Calculations on orthorhombic In3PAs2 [Imm2] with PBE yield a calculated E_gap of 0.00 eV. Experiment gives In3PAs2 (alloy, F-43m) a band gap of 0.7 eV (0 K, transmission edge and photoluminescence).
Calculations on orthorhombic ordered LuTa0.5Nb0.5O4 [Immm] with PBEsol (remark: doubtful) yield an effective mass of electrons of 0.94 m_0.
With PBEsol, we obtain for Pt2Si [P63/mmc] (at 20 GPa) a cell volume per atom of 13.4 Å³ per atom. As measured, Pt2Si (I4/mmm) at ambient pressure has a volume of 15.49 Å³/atom (diffraction).
Calculations on tetragonal Fe4Pt5Ni7 [P-4m2] with LDA yield a DOS near EF (about ±0.4 eV) of 0.956 states/eV per atom, a spin polarization near EF of -49.06 % and a largest local magnetic moment (spin contribution) of 2.923 μB.
With PBE, we obtain for tetragonal V2CrFe [P4/mmm] a DOS near EF (about ±0.2 eV) of 0.650 states/eV per atom and a mean Fermi velocity ⟨vF⟩ of 2.337 10⁵ m/s.
Calculations on trigonal ordered In0.5Ga0.5P [P3m1] (+1.6% biaxial strain parallel to (0001)) with MACE-MPA-0 (machine-learned potential) yield a lowest q = 0 optical phonon frequency ν_opt (minus sign if imaginary) of 69.25 cm^-1.
With SCAN, we obtain for tetragonal ordered Na0.5Li0.5FeP [P4mm] (+0.5% biaxial strain parallel to (001)) a DOS near EF (about ±0.2 eV) of 0.396 states/eV per atom.
With PBE, we obtain for Ba2RuTaO6 [P4/mmm] an E_form of -2.46 eV/atom.
Calculations on trigonal ordered Cd0.5Mg0.5S0.5Se0.5 [P3m1] (+1.5% biaxial strain parallel to (11-20)) with B3LYP yield a calculated E_gap of 2.45 eV.
With PBEsol, we obtain for NbVN2 [P-6m2] a DOS near EF (about ±0.4 eV) of 0.330 states/eV per atom.
Calculations on rhombohedral Ag3AsSe3 [R3c] with SevenNet-l3i5+D3(BJ) (machine-learned potential) yield an E_form of -0.06 eV/atom. When it is measured, the formation enthalpy is -101.8 kJ/mol (powder, 298 K, EMF with solid electrolyte).
Calculations on orthorhombic Hf2W [Cmmm] with PBEsol yield an a-axis length of 3.305 Å, a lattice constant b of 14.43 Å, a c lattice constant of 4.803 Å, a theoretical density of 15.69 g/cm³ and a mean nearest-neighbor separation of 2.812 Å.
Calculations on cubic lutetium pyrosilicate (Lu2Si2O7) [Fd-3m] (+1% strain along [110], no Poisson relaxation) with MACE-MPA-0 (machine-learned potential) yield a strain energy Es of 1.126 meV atom⁻¹ and a longitudinal stress in uniaxial tension (+) or compression (−) of 3.595 GPa.
Calculations on orthorhombic Ba2BiNbO6 [Pmm2] with PBEsol yield an a-axis length of 4.091 Å, a lattice constant b of 8.012 Å, a c lattice constant of 5.303 Å, a theoretical density of 6.426 g/cm³ and a mean nearest-neighbor separation of 2.126 Å.
Calculations on tetragonal Sc4CuAgAl2 [P4/mmm] (-1% biaxial strain parallel to (001)) with MACE-MPA-0 (machine-learned potential) yield a cell volume per atom of 19.2 Å³ per atom.
Calculations on orthorhombic ordered InTe0.5Se0.25S0.25 [Fmm2] (at 1 GPa) with PBEsol yield a first-shell In bond distance (max.) of 3.459 Å and a ΔV/V0 of -4.656 %.